Calculated properties

Task: estimate the PBEsol result for AlGaNAs in P3m1, No. 156 (lattice parameters set to GaAlNP values) (remark: doubtful: differences from other cells or methods may come from unequal k-meshes, smearings or other settings; without LO-TO splitting).
Answer: highest Γ-point phonon frequency 572 cm-1

Q: What does EAM (force field) give for AuNi3 in Imm2, No. 44 (remark: without LO-TO splitting)?
A: The highest Γ-point phonon frequency is 252 cm-1.

Task: estimate the PBEsol result for ScAlN2 in Pna21 (remark: without LO-TO splitting).
Answer: highest Γ-point phonon frequency 733 cm-1

Q: What does SevenNet-0 (machine-learned potential) give for VTaC2 in P4/mmm, No. 123 (remark: without LO-TO splitting)?
A: The highest Γ-point phonon frequency is 576 cm-1.

Q: What does PBE give for TiO2 (titanium dioxide) in R32, No. 155 (lattice parameters set to SnO2 values) (remark: without LO-TO splitting)?
A: The highest Γ-point phonon frequency is 847 cm-1.
In experiments on unstrained TiO2 (rutile, P42/mnm), the highest zone-centre phonon is 826 cm⁻¹ (Raman).

Task: estimate the PET-OMat-S (machine-learned potential) result for FeCoLuO4 in R3m, No. 160 (remark: without LO-TO splitting).
Answer: highest Γ-point phonon frequency 639 cm-1

Task: estimate the PBE result for LaCsS2 in R-3m, No. 166 (remark: without LO-TO splitting).
Answer: highest Γ-point phonon frequency 235 cm-1

Q: What does r2SCAN give for Ge5Si in Imm2, No. 44 ((001)-plane biaxial strain: +1.5%, cell clamped out of plane) (remark: without LO-TO splitting)?
A: The highest Γ-point phonon frequency is 381 cm-1.

Q: What does GFN1-xTB (tight binding) give for Si5Ge3 in P-43m, No. 215 (remark: without LO-TO splitting)?
A: The highest Γ-point phonon frequency is 412 cm-1.

Q: What does PBE give for HgPbTe2 in R-3m, No. 166 (remark: without LO-TO splitting)?
A: The highest Γ-point phonon frequency is 100 cm-1.

Task: estimate the PET-OMAD-S (machine-learned potential) result for BiIn2Ag2 in Cm, No. 8 (remark: doubtful: it relaxed to a cell whose proportions differ from the given one's by over 8%; without LO-TO splitting).
Answer: highest Γ-point phonon frequency 127 cm-1

Task: estimate the GFN1-xTB (tight binding) result for In3Ga2PAs4 in R3m (remark: without LO-TO splitting).
Answer: highest Γ-point phonon frequency 361 cm-1